BiMnLaO₆ (space group P312, trigonal) by HSE (remark: not the ground state; without LO-TO splitting) => maximum zone-center phonon frequency (no LO-TO splitting) 657 cm-1
HgZnCaF₆ (space group Imm2, orthorhombic) by DD-PBE0 => theoretical lowest direct bandgap 6.895 eV
GaZn₂Rh₆Hf₃ (space group Immm, orthorhombic) by HSE12 => cell volume per atom 15 Å³ per atom
Ba2TiTaO6 (space group Fm-3m) by HSE => cell volume per atom 13 Å³ per atom
Sn₂Ga₂Zn₂Sb₅P (space group C2, monoclinic) by r²SCAN => theoretical energy band gap 0.0 eV
Al₃Ga₂P₅ (space group R3m, rhombohedral) by HSE => theoretical lowest direct bandgap 2.905 eV
NaCa2AlS4 (space group I-42m) by vdW-DF3-opt2 => formation energy from the elements -1.7 eV/atom
MgCd2S2Se (space group Imm2), at 1 GPa by PET-MAD-S 1.6+D3(BJ) (machine-learned potential) (remark: without LO-TO splitting) => maximum zone-center phonon frequency (no LO-TO splitting) 356 cm-1
AlGa₂InAs₄ (space group P-42m, tetragonal) by GGA-PBEsol => cell volume per atom 24 Å³ per atom
GaSrNaF₆ (space group P312, trigonal) by HSE06+BSE => binding energy Eb of the lowest-energy direct exciton 2.211 eV, lowest bright exciton energy 6.486 eV, 589 nm refractive index with excitonic contributions included 1.487
HfCaF₆ (space group Fm-3m, cubic) by PET-MAD-S 1.6+D3(BJ) (machine-learned potential) => formation energy from the elements -4.1 eV/atom
Ga₂FeMn (space group Fm-3m, cubic), in the MnFeAl₂ lattice by HSE => theoretical energy band gap 0.0 eV
Ag₅Rh (space group P4/mmm, tetragonal) by SevenNet-l3i5 (machine-learned potential) => elastic stiffness constant C44 40.16 GPa, Poisson's ratio (Hill) 0.386, longitudinal sound velocity vl (polycrystalline) 3.956 km/s, transverse sound velocity vt of the polycrystalline aggregate 1.705 km/s, elastic-constant Debye temperature TD 221.8 K
anatase TiO2 (space group I41/amd), +0.75% uniaxial strain along [100] by r²SCAN => frequency of the lowest Γ-point optical mode (negative values denote imaginary frequencies) 125.7 cm-1, relative permittivity εr (electronic contribution, averaged over directions) 6.020, orientationally averaged refractive index in the long-wavelength limit 2.454 [measured: unstrained TiO2 (anatase, I41/amd): electronic permittivity 6.25 (single crystal, from square of refractive index), refractive index 2.55 (visible)]
Ga₄La₄O₄Se₃S₅ (space group Pm, monoclinic) by GGA-PBEsol => G_Hill 38.14 GPa, isotropic Young's modulus in the Voigt–Reuss–Hill (VRH) scheme 98.86 GPa, Γ-point frequency of the computational cell's topmost phonon branch 668.1 cm-1, energy of mixing ΔE_mix (reference states: LaGaOS₂ and LaGaOSe₂, both in space group Pbcm) 8.779 meV per atom, Poisson's ratio (Hill) 0.296, longitudinal sound velocity vl (polycrystalline) 4.778 km/s
CdSnSe₂ (space group P6₃mc, hexagonal), in the SnZnSe₂ lattice by HSE => theoretical lowest direct bandgap 0.398 eV
wurtzite CdSe (space group P63mc), +3.38% shear strain between [1-100] and [0001] by HSE => theoretical lowest direct bandgap 1.531 eV [measured: unstrained CdSe (P63mc): band gap 1.74 eV (300 K)]
SnTi₃ (space group Pm-3m, cubic), ε_[111] = +0.5%, uniaxial by HSE => frequency of the lowest Γ-point optical mode (negative values denote imaginary frequencies) 124.8 cm-1
Ge₃Si₃C₂ (space group Pmm2, orthorhombic), external pressure of 6 GPa by r²SCAN => frequency of the lowest Γ-point optical mode (negative values denote imaginary frequencies) 89.57 cm-1
NiAs-type NbS (space group P6₃/mmc, hexagonal), (10-10) biaxial strain, ε = +1.5% by LDA (remark: without LO-TO splitting) => maximum zone-center phonon frequency (no LO-TO splitting) 389 cm-1
Al₂CdS₄ (space group P-42m, tetragonal) by HSE03 => theoretical lowest direct bandgap 3.364 eV [measured: Al2CdS4 (I-4): band gap 3.94 eV (single crystal, 85 K, transmittance and reflectance)]
ZnAuZr₂ (space group I4/mmm, tetragonal) by r²SCAN => formation energy from the elements -0.4 eV/atom
ZnSiN₂ (space group R-3m, rhombohedral) by GGA-PBEsol => me* 0.43 m_e
HfBa₂O₄ (space group I4/mmm, tetragonal) by r²SCAN (remark: doubtful: two programs disagree under PBEsol) => cell volume per atom 17 Å³ per atom
scheelite-type HfSiO4 (space group I41/a), -1.2% biaxial strain in the (110) plane by HSE12s => theoretical lowest direct bandgap 7.118 eV
PNO (space group Cc, monoclinic), (001) biaxial strain, ε = +2% by revTPSS => theoretical lowest direct bandgap 5.625 eV
AlCo6P4 (space group P-6m2) by GGA-PBEsol (remark: without LO-TO splitting) => maximum zone-center phonon frequency (no LO-TO splitting) 476 cm-1
Be₂Cd₆Se₅Te₃ (space group P3m1, trigonal) by PBEsol+U (remark: doubtful: the gap is so narrow that the bands may be crossed or inverted) => theoretical lowest direct bandgap 0.022 eV
PbLu₂I₂ (space group R-3m, rhombohedral), (0001) biaxial strain, ε = -0.75% by optB88-vdW => density of electronic states g(E) within roughly 0.2 eV on either side of the Fermi level 0.158 states/eV per atom, strain-induced change in total energy 0.855 meV per atom, average of the two in-plane principal stresses (tension taken as positive) -0.477 GPa
Ru₂HfP₂ (space group I4/mmm, tetragonal) by GGA-PBEsol => elastic stiffness constant C33 418.4 GPa, elastic stiffness constant C44 60.19 GPa, direction-averaged Drude plasma frequency 5.038 eV, Drude ħω_p (ab-plane component) 4.504 eV, c-axis Drude plasma frequency 5.964 eV, bulk resistivity × MFP, directional mean 12.71 10⁻¹⁶ Ω m²
Mo₂CaBaO₈ (space group I-4, tetragonal) by LDA => formation energy from the elements -2.9 eV/atom
Al₂InSe₃ (space group C2/m, monoclinic) by r²SCAN+D3(BJ) => Γ-point frequency of the computational cell's topmost phonon branch 446.0 cm-1